Crystal & Symmetry & System & Method & Atomic volume [Å³ per atom] & experiment \\
\hline
thortveitite-type Mn₂P₂O₇ & - & at 3 GPa & GGA-PBE & 12 & Mn2P2O7 (C2/m) at ambient pressure: volume 11.45 Å³/atom (diffraction) \\
BiSbS₃ & C2 & +2% biaxial strain in the (001) plane & r2SCAN+D4 & 27 & - \\
CuAl & Pm-3m & - & PET-OMAD-S (machine-learned potential) & 13 & CuAl (C2/m): volume 14.03 Å³/atom (diffraction) \\
SnTiPb₂O₆ & P4/mmm & - & SevenNet-0 (machine-learned potential) & 13 & - \\
AlHf₅SiC₃ & R3m & - & vdW-DF-C09 & 15 & - \\
Pb₂RbCsCl₆ & P4/mmm & - & GGA-PBE & 38 & - \\
orthorhombic tridymite (SiO₂) & C222₁ & - & rigid-ion Morse (force field) & 15 & volume 15.08 Å³/atom (diffraction) \\
Sr₂N & R3̄m & - & LDA & 27 & - \\
K₂ClBr & P1̄ & - & GGA-PBEsol & 33 & - \\
Ta2O4Se & C2/m & at 6 GPa & MACE-MPA-0 (machine-learned potential) & 20 & - \\
AlGa₂As₃ & Imm2 & -1% biaxial strain in the (001) plane & GFN1-xTB (tight binding) & 23 & - \\
ZnHg₄S₅ & R3m & - & GGA-PBEsol & 24 & - \\
Al₂PSb & R3m & -2.4% biaxial strain in the (11-20) plane & GGA-PBEsol & 24 & - \\
TaNbRu2Co2 & Imm2 & -0.5% uniaxial strain along [010] & MACE-MPA-0 (machine-learned potential) & 14 & - \\
GeSb₂SeTe₃ & Cm & - & LDA & 28 & - \\
HfSiO₄ & Cmmm & - & optB88-vdW & 10 & HfSiO4 (I41/amd): volume 10.73 Å³/atom (diffraction) \\